PtCo3Ni (space group R3m) by HSEsol (remark: doubtful: the cell isn't fully relaxed) => density of states within about 0.2 eV of the Fermi level 0.362 states/eV per atom, spin polarisation near the Fermi level -34.98 %, largest spin moment on one atom 2.247 μB
Al4NiPt2Ir (space group Cmmm) by DFT (PBEsol) => density of states within about 0.2 eV of the Fermi level 0.346 states/eV per atom
FeScO3 (space group R-3c) by DFT-LDA => density of states within about 0.2 eV of the Fermi level 0.797 states/eV per atom, spin polarisation near the Fermi level -58.44 %, largest spin moment on one atom 2.810 μB; vs lab value: FeScO3 (R3c): ordered moment = 3.71 μB (for Fe, 5 K, neutron powder diffraction)
Ta2N (space group P-31m), -1.5% biaxial strain in the (0001) plane by rSCAN => density of states within about 0.2 eV of the Fermi level 0.327 states/eV per atom